Within HSE06 hybrid DFT, SrCdSi (space group P63/mmc) is found to have a Voigt–Reuss–Hill shear modulus of 35.52 GPa, an E<sub>Hill</sub> of 84.61 GPa, an elastic stiffness coefficient c<sub>11</sub> of 121.8 GPa, an elastic stiffness coefficient c<sub>12</sub> of 30.53 GPa, an elastic stiffness coefficient c<sub>13</sub> of 21.57 GPa and an elastic stiffness coefficient c<sub>33</sub> of 53.98 GPa.

Within DFT (PBEsol), SnSi<sub>5</sub> (space group I-4m2) (pressure: 4.5 GPa) (remark: without LO-TO splitting) is found to have a maximum zone-center phonon frequency (no LO-TO splitting) of 501 cm⁻¹.

Within DFT (PBEsol), Ag<sub>3</sub>ScAs<sub>2</sub>O<sub>8</sub> (space group C2/m) (pressure: 4 GPa) is found to have a lowest zone-centre optic mode frequency (negative when imaginary) of -42.78 cm⁻¹.

Within HSE06 hybrid DFT, tetragonal copper nitroprusside (CuFeC<sub>5</sub>N<sub>6</sub>O) (+2.4% (001) biaxial strain, out-of-plane dimension fixed) (remark: without LO-TO splitting) is found to have a maximum zone-center phonon frequency (no LO-TO splitting) of 2299 cm⁻¹.

ScRuNiIn (space group F-43m) was studied in DFT (PBEsol) (remark: without LO-TO splitting), where its maximum zone-center phonon frequency (no LO-TO splitting) equals 238 cm⁻¹.

Within HSE06 hybrid DFT, PuCl3 (space group P63/m) (+1.5% biaxial strain in the (0001) plane) is found to have a net magnetic moment μ of 1.25 μB per atom.

Within r2SCAN meta-GGA, ScNb2B4 (space group Immm) is found to have an electron-phonon resistivity at 300 K of 10.8 uOhm cm.

SiC (space group P-6m2) (uniaxial strain ∥ [11-20]: -0.5%) was studied in r²SCAN+rVV10 (remark: without LO-TO splitting), where its maximum zone-center phonon frequency (no LO-TO splitting) equals 1032 cm⁻¹. In the lab, unstrained SiC (3-layer polytype, F-43m) shows a highest zone-centre phonon of 795 cm⁻¹ (Raman).